Within HSE06, KYCdTe3 in Cmcm is found to have a calculated smallest direct gap of 2.28 eV, a calculated band gap with SOC of 2.01 eV, a mass density of 4.87 g/cm^3 and an energy above the convex hull of competing phases of 33 meV per atom.

Measurements on LiMgN (alloy, Fm-3m) find a band gap of 3.3 eV. orthorhombic lithium magnesium nitride was studied in HSE06, where its calculated smallest direct gap equals 3.48 eV.

Within HSE06, orthorhombic Sr₂CaONF in Pnma is found to have a calculated smallest direct gap of 2.97 eV, a calculated band gap with SOC of 2.97 eV, a mass density of 4.26 g/cm^3 and an energy above the convex hull of competing phases of 62 meV per atom.

Within HSE06+D3, monoclinic Cs₂SnTe₃ in C2/m is found to have a calculated smallest direct gap of 1.62 eV, a mass density of 4.83 g/cm^3 and an energy above the convex hull of competing phases of 24 meV per atom.

Within HSE06, trigonal Ge₃B₇As₃N₇ in P-3 is found to have a calculated smallest direct gap of 1.61 eV and a calculated band gap with SOC of 1.14 eV.

Within HSE06, trigonal Sr₄Ta₂O₉ in P-3c1 is found to have a calculated smallest direct gap of 5.79 eV, a mass density of 6.21 g/cm^3 and an energy above the convex hull of competing phases of 34 meV per atom.

Within HSE06, cubic Cu₃Al₅As₂Se₆ in I2₁3 is found to have a calculated smallest direct gap of 2.38 eV.

La2MgSiO6 in R-3 was studied in HSEsol, where its calculated smallest direct gap equals 5.63 eV, its mass density equals 6.59 g/cm^3 and its energy above the convex hull of competing phases equals 14 meV per atom.

orthorhombic Cs₂PtTe₂ in Immm was studied in HSE06, where its calculated smallest direct gap equals 2.34 eV and its calculated band gap with SOC equals 1.75 eV.

orthorhombic Rb₅Gd₂Sc₃O₁₀ in Cmcm was studied in HSE06, where its calculated smallest direct gap equals 5.11 eV and its calculated band gap with SOC equals 5.05 eV.

Experiment gives GaN (2H, P63mc) a band gap of 3.4 eV. Experiment gives GaN (hexagonal) a band gap of 3.4 eV (298 K, direct, approximate). Experiment gives GaN (zincblende, wurtzite) a density of 6.1 g/cm³ (300 K). Within HSE06, GaN in P42/mnm is found to have a calculated smallest direct gap of 3.19 eV, a calculated band gap with SOC of 3.19 eV, a mass density of 5.84 g/cm^3 and an energy above the convex hull of competing phases of 51 meV per atom.

Within HSE06, tetragonal ordered Sn₀.₂₅Ge₀.₅Si₀.₂₅ in I-42d is found to have a calculated smallest direct gap of 1.05 eV and a mass density of 4.92 g/cm^3.